Computed values

Task: estimate the PBE+U result for ZrV3O8 (C2/m) (-3% uniaxial strain along [010]).
Answer: maximum atom-resolved spin moment 1.033 Bohr magnetons

Q: What does r²SCAN give for defect chalcopyrite HgIn₂Te₄?
A: The average volume per atom is 36.3 A^3/atom.
As measured, HgIn2Te4 (I-4) has a volume of 33.81 Å³/atom (diffraction).

Q: What does GGA-PBEsol give for YSc₃O₆ (R3, no. 146)?
A: The harmonic mean of the directional hole effective masses is 1.082 m₀.

Task: estimate the GGA-PBE result for ordered Ga₀.₅Al₀.₅P (Cm, no. 8) (ε_[010] = -0.75%, uniaxial).
Answer: ΔE vs. the undeformed cell 0.512 meV atom⁻¹ and longitudinal stress in uniaxial tension (+) or compression (−) -0.977 GPa

Task: estimate the r2SCAN+rVV10 result for 2H-MoTe2 (P63/mmc).
Answer: lowest Γ-point phonon frequency excluding acoustic modes (imaginary reported as negative) 23.62 cm⁻¹

Task: estimate the GGA-PBE result for KLaTi₂O₆ (Pmm2, no. 25).
Answer: electron effective mass 0.95 m₀

Task: estimate the GGA-PBEsol result for MnFeCo₃Ni₃ (P4mm, no. 99).
Answer: average volume per atom 10.6 A^3/atom

Q: What does GGA-PBEsol give for a sheet of NbWSe3S (+0.8% biaxial strain in its plane)?
A: The theoretical VBM–CBM gap is 0.00 eV.

Q: What does GGA-PBEsol give for PbPdS₂ (Imma, no. 74) (external pressure of 2 GPa)?
A: The theoretical VBM–CBM gap is 0.00 eV.

Q: What does MACE-MPA-0 (machine-learned potential) give for MoCoNiSi₆ (I4mm, no. 107)?
A: The elastic tensor component C44 is 103.1 GPa, the Poisson's ratio (Hill) is 0.334, the longitudinal wave velocity of the polycrystalline aggregate is 6.902 km s⁻¹, the S-wave velocity of the polycrystalline material is 3.447 km s⁻¹ and the Θ_D (elastic) is 479.5 K.

Task: estimate the GGA-PBEsol result for LaAlZrO₅ (Amm2, no. 38) (external pressure of 6 GPa) (remark: doubtful).
Answer: harmonic mean of the directional hole effective masses 5.586 m₀

Q: What does GGA-PBEsol give for macedonite (lead(II) titanate) (+2% biaxial strain parallel to (001), zero out-of-plane strain)?
A: The average nearest-neighbour interatomic distance is 2.006 Å, the minimum first-shell coordination distance d_min of O is 1.759 Å and the longest center-to-vertex distance in the O coordination polyhedron is 2.005 Å.

Task: estimate the MS2 result for SnGe₆C (P3m1, no. 156) (ε_[0001] = +3%, uniaxial).
Answer: electronic DOS in a window of about ±0.2 eV centered on the Fermi energy 0.054 states/eV per atom

Q: What does GGA-PBE give for copper monoxide (CuO) (P4₂/mmc, no. 131)?
A: The cell length a is 2.952 Å, the unit-cell parameter c is 5.160 Å, the calculated density is 5.873 g/cm3 and the average nearest-neighbour interatomic distance is 1.960 Å.
In the lab, CuO (tenorite, C2/c) shows a density of 6.515 g/cm³ (X-ray density from cell volume, diffraction).

Task: estimate the LDA result for willemite-II Si3N4 (I-43d).
Answer: theoretical lowest direct bandgap 4.115 eV
In experiments on Si3N4 (Fd-3m), the band gap is 4.85 eV (powder, soft X-ray emission and absorption).

Q: What does GGA-PBEsol give for YAlO3 (R-3c)?
A: The cell length a is 5.257 Å, the unit-cell parameter c is 12.60 Å, the calculated density is 5.417 g/cm3 and the average nearest-neighbour interatomic distance is 1.956 Å.
Measurements on YAlO3 (Pnma) find a density of 5.37 g/cm³ (298 K, Ce-activated).

Q: What does WC give for ordered Sn₀.₅Si₀.₅O₂ (R3̄m, no. 166) (remark: doubtful: it includes the strain energy of another functional's geometry)?
A: The ΔE_f is -1.98 eV per atom.

Q: What does GGA-PBE give for SnSb (F-43m)?
A: The ΔE_f is 0.18 eV per atom.

Task: estimate the PBE+D3(BJ) result for Ti₂SiTe₆ (C2/m, no. 12) (under biaxial strain of -1% in the (001) plane).
Answer: average volume per atom 25.3 A^3/atom

Task: estimate the GGA-PBE result for In₂GaAlSb₄ (Pmm2, no. 25).
Answer: arithmetic mean of the Voigt and Reuss shear moduli 22.82 GPa, E_VRH 57.76 GPa, Poisson's ratio (Hill) 0.266, Vickers hardness (empirical model) 3.445 GPa, longitudinal wave velocity of the polycrystalline aggregate 3.752 km s⁻¹ and S-wave velocity of the polycrystalline material 2.119 km s⁻¹

Q: What does HSEsol give for Sr2MnO4 (I4/mmm)?
A: The theoretical VBM–CBM gap is 2.03 eV.

Q: What does GGA-PBEsol give for ordered Ta₀.₅Nb₀.₅P (Pc, no. 7)?
A: The theoretical VBM–CBM gap is 0.00 eV.

Q: What does GGA-PBE give for IrSi (P213)?
A: The calculated density is 13.49 g/cm3, the average nearest-neighbour interatomic distance is 2.483 Å, the cell length a is 4.770 Å and the average Ir-site bond length (13 nearest neighbors) is 2.748 Å.
As measured, IrSi (MnP type, Pnma) has a density of 13.067 g/cm³ (X-ray density).

Task: estimate the GGA-PBEsol result for RbCu₄S₃ (P4/mmm, no. 123).
Answer: theoretical VBM–CBM gap 0.00 eV

Task: estimate the HSE06@PBE result for PbHgS₂ (R3m, no. 160) (external pressure of 4.5 GPa).
Answer: theoretical VBM–CBM gap 0.82 eV

Task: estimate the PBE+D3(BJ) result for InBNP (P3m1, no. 156).
Answer: lowest Γ-point phonon frequency excluding acoustic modes (imaginary reported as negative) 30.91 cm⁻¹

Q: What does SevenNet-l3i5 (machine-learned potential) give for Ta₂NbN₃ (P3, no. 143)?
A: The average volume per atom is 11.7 A^3/atom.

Task: estimate the rev-vdW-DF2 result for CrVTe4 (P2/m) (+1.8% shear strain between [010] and [001]).
Answer: average nearest-neighbour interatomic distance 2.687 Å, minimum first-shell coordination distance d_min of V 2.698 Å and longest center-to-vertex distance in the V coordination polyhedron 2.713 Å

Q: What does WC give for CuPt-ordered In₀.₅Ga₀.₅P (remark: without LO-TO splitting)?
A: The highest Γ-point phonon frequency is 352 cm⁻¹.
As measured, In0.5Ga0.5P (alloy, F-43m) has a highest zone-centre phonon of 372 cm⁻¹ (infrared transmission).

Task: estimate the r²SCAN result for Sr₂FeCuO₆ (Fm3̄m, no. 225).
Answer: net spin moment 0.43 μ_B/atom

Task: estimate the MACE-MPA-0 (machine-learned potential) result for GeSi4 (R-3m).
Answer: arithmetic mean of the Voigt and Reuss shear moduli 46.85 GPa, E_VRH 118.1 GPa, elastic tensor component C11 154.5 GPa, elastic tensor component C12 51.64 GPa, elastic tensor component C13 40.11 GPa and elastic tensor component C33 165.4 GPa
In the lab, Si0.8Ge0.2 (alloy, Fd-3m) shows a Young's modulus of 141 GPa (polycrystal, n-type, ball milled, spark plasma sintered, nanoindentation).

Task: estimate the LDA result for AlGa₂Sb₃ (P3m1, no. 156).
Answer: arithmetic mean of the Voigt and Reuss shear moduli 33.71 GPa, E_VRH 84.31 GPa, elastic tensor component C11 107.0 GPa, elastic tensor component C12 34.16 GPa and elastic tensor component C13 27.96 GPa